We ran r2SCAN on rubidium orthovanadate (P21, no. 4) and found that its mass per unit volume is 3.82 g/cm3, its energy relative to the most stable decomposition products is 33 meV/atom and its cohesive energy per atom is 4.60 eV per atom.
We ran r2SCAN on Co17Lu2 (R-3m, no. 166) and found that its mass per unit volume is 9.60 g/cm3, its energy relative to the most stable decomposition products is -18 meV/atom, its cohesive energy per atom is 4.77 eV per atom and its N(EF) is 0.84 per eV per atom. In experiments on Co17Lu2 (Th2Ni17 type, P63/mmc), the density is 9.41 g/cm³.
When CuMn2NiSb2 (P-4m2, no. 115) is calculated with PBE, the mass per unit volume is 7.28 g/cm3, the energy relative to the most stable decomposition products is 60 meV/atom, the cohesive energy per atom is 3.62 eV per atom and the N(EF) is 0.35 per eV per atom.
We ran HSE06 on AuBr4Na (P-1, no. 2) and found that its calculated energy gap is 1.89 eV.
We ran r2SCAN on silver bismuth tungstate (I-4, no. 82) and found that its electronic contribution to the dielectric constant from r2SCAN is 4.86.
We ran r2SCAN on BiF4Tl (Pmn21, no. 31) and found that its calculated min. direct gap is 4.22 eV.
We ran HSE06 on AlTe3Y (I-4m2, no. 119) and found that its calculated energy gap is 0.29 eV.
When ilmenite-type LN (R-3, no. 148) is calculated with derived from the RPA on the volume (on PBEsol's orbitals), the density calculated in the random-phase approximation is 4.43 g/cm3. In the lab, LiNbO3 (trigonal, R3c) shows a density of 4655 kg/m³ (298 K).
We ran PBE on Pd2Sn (P-62m, no. 189) and found that its atomic volume is 17.5 Å³/atom.
When ScPd2Tl (Fm-3m) is calculated with r2SCAN, the K0 is 127 GPa.
When Na5Ag2F8 (Immm) is calculated with r2SCAN, the mass per unit volume is 3.98 g/cm3, the energy relative to the most stable decomposition products is 30 meV/atom, the cohesive energy per atom is 3.58 eV per atom and the N(EF) is 0.06 per eV per atom.
We ran r2SCAN on brownmillerite AlMnO5Sr2 and found that its max. atomic moment is 3.17 μB, its magnetic polarization J is 0.00 T and its energy gain of the FM state over the most stable alternative spin configuration is -31 meV per magnetic atom.
We ran r²SCAN+rVV10 on I2Mn2PtTe3 (P-3m1, no. 164) and found that its total magnetic moment per atom is 0.00 μB per atom.
When Bi3Ca (Fm-3m, no. 225) is calculated with r2SCAN, the total magnetic moment per atom is 0.00 μB per atom.
When Cl6IrK2 (Fm-3m, no. 225) is calculated with PBE, the total magnetic moment per atom is 0.11 μB per atom.
We ran r²SCAN+U on iron sesquioxide (C2/m, no. 12) and found that its atomic volume is 11.0 Å³/atom. As measured, Fe2O3 (R-3c) has a volume of 10.04 Å³/atom (diffraction).